Simulation summary

La2Pd2Sn (space group Immm, No. 71) was studied in HSE06 hybrid DFT, where its density of states within about 0.2 eV of the Fermi level equals 0.245 states/eV per atom.
Within DFT-LDA, PtTe5 (space group P2/m) is found to have a volume of 27.6 Å³ per atom.
CuSnS3 (space group R-3, No. 148) (-1.5% uniaxial strain parallel to [0001]) was studied in rVV10 (remark: without LO-TO splitting), where its highest zone-center phonon equals 321 cm⁻¹.
Within DFT (PBEsol), CsKLi4LaAcAs4 (space group Cm, No. 8) is found to have a bulk modulus of 31 GPa.
GaAl4SbAs4 (space group Imm2) (at 6 GPa) was studied in optB88-vdW, where its volume equals 22.8 Å³ per atom.
Ir2Ru (space group Immm, No. 71) was studied in PBEsol+DMFT, where its largest lasting moment of a d shell in the paramagnet equals 0.122 μB, its largest instantaneous moment of a d shell equals 1.572 μB and its mass enhancement of the quasiparticles equals 1.075.
GaAl2SbP2 (space group Cm, No. 8) was studied in r2SCAN meta-GGA, where its calculated smallest direct gap equals 1.097 eV.
Within HSE06+BSE, scandium oxysulfide (space group Immm, No. 71) is found to have a binding energy of the lowest direct exciton of 0.519 eV, an energy of the lowest bright exciton of 3.706 eV and a refractive index at 589 nm with excitons of 2.463.
Within r2SCAN-L, FeMn (space group Pm-3m) is found to have a calculated band gap of 0.00 eV.
Y6As2PSb3 (space group C2/m, No. 12) was studied in HSE12, where its density of states within about 0.4 eV of the Fermi level equals 0.085 states/eV per atom.
D022 titanium trialuminide was studied in DFT (PBEsol), where its formation energy equals -0.41 eV per atom. Measurements on it find a formation enthalpy of -149.6 kJ/mol, or -0.38763 eV/atom (from fcc Al and alpha-Ti).
Within rev-vdW-DF2, AgNCO (space group Cmcm, No. 63) (remark: doubtful: it relaxed to a cell whose proportions differ from the given one's by over 8%) is found to have a formation energy of 0.32 eV per atom.
CoGaSn (space group F-43m, No. 216) was studied in PBEsol+DMFT, where its largest lasting moment of a d shell in the paramagnet equals 0.148 μB, its largest instantaneous moment of a d shell equals 1.340 μB and its mass enhancement of the quasiparticles equals 1.292.
Within SevenNet-l3i5 (machine-learned potential), KTO (space group Cmmm, No. 65) is found to have a volume of 13.8 Å³ per atom. In the lab, KTaO3 (Pm-3m) shows a volume of 12.69 Å³/atom (298 K, diffraction).
Within HSE06 hybrid DFT, Cu4Al3GaGe4 (space group I4mm, No. 107) is found to have a volume of 15.8 Å³ per atom.
Within r2SCAN meta-GGA, Rb2TlInBr4 (space group P2/m, No. 10) is found to have an electron effective mass of 0.45 electron masses.